{"compound": "SbN9", "space_group": "R-3", "method": "rVV10", "volume [Å^3/atom]": 14.4}
{"compound": "MgHg2Zn3Se6", "space_group": "P3m1", "method": "MACE-MPA-0+D3(BJ) (machine-learned potential)", "volume [Å^3/atom]": 25.5}
{"compound": "Ti2VB2", "space_group": "P4/mbm", "method": "rev-vdW-DF2", "volume [Å^3/atom]": 11.0}
{"compound": "RuO2", "space_group": "P42/mnm", "system": "-1.5% biaxial strain in the (110) plane", "method": "MS1", "volume [Å^3/atom]": 10.3, "experiment": "unstrained RuO2 (P42/mnm): volume 10.46 Å³/atom (diffraction)"}
{"compound": "beta-silicon nitride", "system": "uniaxial strain ∥ [0001]: +2%", "method": "DFT (r2SCAN)", "volume [Å^3/atom]": 10.5, "experiment": "unstrained Si3N4 (P63/m): volume 10.39 Å³/atom (200 K, diffraction)"}
{"compound": "Mg3Pt2ZnSi2", "space_group": "P3m1", "method": "DFT (PBEsol)", "volume [Å^3/atom]": 16.2}
{"compound": "CrSi2", "space_group": "Fddd", "system": "+2% biaxial strain in the (001) plane", "method": "PET-OMat-S (machine-learned potential)", "volume [Å^3/atom]": 12.2, "experiment": "unstrained CrSi2 (P6422): volume 12.02 Å³/atom (diffraction)"}
{"compound": "BaAu2O2", "space_group": "I41/amd", "method": "DFT (r2SCAN)", "volume [Å^3/atom]": 19.1}
{"compound": "NaSe", "space_group": "R3m", "method": "DFT (r2SCAN)", "volume [Å^3/atom]": 25.5}
{"compound": "BSi2As", "space_group": "I-42d", "system": "biaxial ε_∥ = -0.5%, (100) plane", "method": "DFT (PBEsol)", "volume [Å^3/atom]": 16.0}
{"compound": "ScRhPtPd", "space_group": "Pmmm", "method": "DFT-LDA", "volume [Å^3/atom]": 14.7}
{"compound": "zinc selenide (ZnSe)", "space_group": "P42/mnm", "method": "DFT-LDA", "volume [Å^3/atom]": 22.6, "experiment": "ZnSe (F-43m): volume 22.76 Å³/atom (diffraction)"}